First-principles data

r²SCAN predicts that YB6 [Pm-3m] (in the LaB6 lattice) (remark: without LO-TO splitting) has a highest-frequency Γ mode without LO–TO splitting of 1263 cm^-1.
PBEsol predicts that SnPbSi14 [P-42m] (in the SnGeSi14 lattice) (remark: without LO-TO splitting) has a highest-frequency Γ mode without LO–TO splitting of 486 cm^-1.
PET-OMat-S (machine-learned potential) predicts that CaIn2Si2 [P4mm] (remark: without LO-TO splitting) has a highest-frequency Γ mode without LO–TO splitting of 352 cm^-1.
PET-OMat-S (machine-learned potential) predicts that Au3NiSn4 [P2/m] (remark: without LO-TO splitting) has a highest-frequency Γ mode without LO–TO splitting of 194 cm^-1.
EAM (force field) gives FePd [Pm-3m] (remark: not the ground state; without LO-TO splitting) a highest-frequency Γ mode without LO–TO splitting of 226 cm^-1.
PBEsol predicts that In3GaN4 [Pm] (+2.4% shear strain between [010] and [100]) (remark: without LO-TO splitting) has a highest-frequency Γ mode without LO–TO splitting of 610 cm^-1.
Stillinger-Weber (force field) predicts that 4H-ZnS [P63mc] (+0.8% biaxial strain in the (0001) plane) (remark: without LO-TO splitting) has a highest-frequency Γ mode without LO–TO splitting of 471 cm^-1. In the lab, unstrained ZnS (F-43m) shows a highest zone-centre phonon of 277 cm⁻¹ (Raman scattering at room temperature).
PBEsol gives NaSi2N3 [Cmc21] (uniaxial strain ∥ [010]: -2.4%, transverse dimensions constant) (remark: without LO-TO splitting) a highest-frequency Γ mode without LO–TO splitting of 1118 cm^-1.
MACE-MPA-0 (machine-learned potential) predicts that GdPtSn2 [P4/mmm] (remark: without LO-TO splitting) has a highest-frequency Γ mode without LO–TO splitting of 159 cm^-1.
PET-OMat-S (machine-learned potential) predicts that Co2PtPd2Si5 [P4mm] (remark: without LO-TO splitting) has a highest-frequency Γ mode without LO–TO splitting of 374 cm^-1.
PBE gives MoV2 [Fd-3m] (remark: without LO-TO splitting) a highest-frequency Γ mode without LO–TO splitting of 435 cm^-1.
PET-MAD-S 1.6+D3(BJ) (machine-learned potential) gives MgZnO2 [P-4m2] (+2.4% (100) biaxial strain, out-of-plane dimension fixed) (remark: without LO-TO splitting) a highest-frequency Γ mode without LO–TO splitting of 520 cm^-1.
PET-MAD-S 1.6 (machine-learned potential) predicts that HfZr4N5 [R-3m] (remark: without LO-TO splitting) has a highest-frequency Γ mode without LO–TO splitting of 492 cm^-1.
SevenNet-l3i5 (machine-learned potential) gives VNiSi [F-43m] (remark: without LO-TO splitting) a highest-frequency Γ mode without LO–TO splitting of 401 cm^-1.
PBE+D3(BJ) gives InGa3Te2Se2 [P3m1] (-2.4% (0001) biaxial strain, out-of-plane dimension fixed) (remark: without LO-TO splitting) a highest-frequency Γ mode without LO–TO splitting of 300 cm^-1.
GFN1-xTB (tight binding) predicts that GeSi2 [Imma] (at 3 GPa) (remark: without LO-TO splitting) has a highest-frequency Γ mode without LO–TO splitting of 469 cm^-1.